compound & symmetry & case & observed & method & remark & calculated E$_{g}$^dir [eV] \\
\hline
stannic selenide & - & two-dimensional structure & - & HSE06 hybrid DFT & - & 1.787 \\
GaAlPSb & Pmm2 & - & - & HSE06 hybrid DFT & doubtful: the step to a band edge, which was taken from another method's bands, may not hold here & 1.089 \\
diarsenic trisulfide & C2/m, #12 & constrained to the As$_{2}$Se$_{3}$ lattice & unstrained As2S3 (phase not stated): smallest direct gap = 2.9 eV (single crystal, 10 K, strong direct-transition edge, optical absorption) & HSE06 hybrid DFT & - & 1.357 \\
hafnium titanate & I$\bar{4}$m2, #119 & (001) biaxial strain, ε = +2.4% & - & DFT (PBEsol) & - & 2.429 \\
rhombohedral TaBiBa$_{2}$O$_{6}$ & - & - & TaBiBa2O6 (R-3): band gap = 3.2 eV (film, 40 nm, optical absorption) & DFT (PBEsol) & - & 2.424 \\
Zr$_{3}$HfO$_{8}$ & Amm2, #38 & (001) biaxial strain, ε = -2% & - & DFT (PBEsol) & - & 4.261 \\
Ba2ZnBi2 & Ibam & +1.5% biaxial strain in the (010) plane & - & HSE06@PBE & - & 0.766 \\
silver tantalate & R$\bar{3}$c, #167 & - & - & DFT-LDA & - & 1.737 \\
cubic calcium zirconium trioxide & Pm$\bar{3}$m, #221 & - & - & GW (G₀W₀@PBE) & - & 5.329 \\
Bi$_{4}$S$_{3}$Te$_{3}$ & - & two-dimensional structure, +1% in-plane uniaxial strain perpendicular to the shortest lattice vector & - & DFT-LDA & - & 1.198 \\
PdPtSe$_{3}$S & P2$_{1}$, #4 & +3% [010] uniaxial strain & - & HSE06@PBE & - & 1.243 \\
W$_{3}$MoS$_{8}$ & Imm2, #44 & - & Mo0.25W0.75S2 (alloy, P63/mmc): optical gap = 1.9 eV (1 layer, reflectance contrast at room temperature) & GFN1-xTB (tight binding) & - & 1.603 \\
Ga$_{2}$PAs & P3m1, #156 & +1.6% [0001] uniaxial strain & GaP0.5As0.5 (alloy, F-43m): smallest direct gap = 2.04 eV (polycrystal, 1e+17 carriers per cm³, 300 K, electroreflectance) & DFT (PBEsol) & - & 0.755 \\
caesium lead iodide & Pm$\bar{3}$m, #221 & at 2 gigapascals & - & HSE06 hybrid DFT & - & 1.018 \\
BiAsSTe2 & R3m & on the lattice of BiSbSTe2 & - & DFT-LDA & doubtful: the gap is so narrow that the bands may be crossed or inverted & 0.154 \\
In$_{2}$SeS & P$\bar{6}$m2, #187 & (0001) biaxial strain, ε = +2% & - & HSE06 hybrid DFT & - & 0.971 \\